First-principles data

formula & symmetry & system & observed & functional & remark & result \\
\hline
SnGeSi$_{4}$N$_{8}$ & Pm & - & - & mBJ & - & electron effective mass 0.50 electron masses \\
Hf$_{3}$Si$_{2}$N & P$\bar{3}$m1 & - & - & PBEsol+D3(BJ)-ATM & - & volume 15.5 Å³ per atom \\
Ta$_{2}$VRu$_{3}$ & P6$_{3}$/mmc & - & - & optB88-vdW & doubtful: it includes the strain energy of another functional's geometry & formation energy -0.22 eV per atom \\
Co15AgSn4 & P4/mmm & - & - & DFT (PBEsol) & without LO-TO splitting & highest zone-center phonon 258 cm⁻¹ \\
CaCu$_{2}$Ga & R$\bar{3}$m & - & - & AM05 & - & density of states within about 0.2 eV of the Fermi level 0.432 states/eV per atom; mean Fermi velocity 7.150 10⁵ m/s \\
NbZn$_{4}$ & R$\bar{3}$m & - & - & PET-OMat-S (machine-learned potential) & - & volume 15.9 Å³ per atom \\
Ag$_{3}$PS$_{4}$ & I$\bar{4}$2m & (001) plane strained biaxially by -3% & unstrained Ag3PS4 (Pmn21): optical gap = 2.43 eV (at room temperature, by diffuse reflectance) & HSE12s & - & calculated smallest direct gap 2.715 eV \\
Ba$_{3}$ScO & Pm$\bar{3}$m & - & - & TM & - & formation energy -0.80 eV per atom \\